AgSb2F12 in P-1 ((001)-plane biaxial strain: +1.6%) was studied in r2SCAN+D3(BJ), where its unit-cell parameter a equals 5.157 Å, its b-axis lattice constant equals 5.511 Å, its lattice parameter c equals 8.520 Å, its density equals 4.479 g/cm3, its average distance from each atom to its closest neighbor equals 1.913 Å and its distance from silver to the closest atom in its first coordination shell equals 2.113 Å. When AgSb2F12 (P-1) is measured, a = 5.224, b = 5.467, c = 8.779 Å (single crystal, single-crystal X-ray diffraction, on the paper's own axes).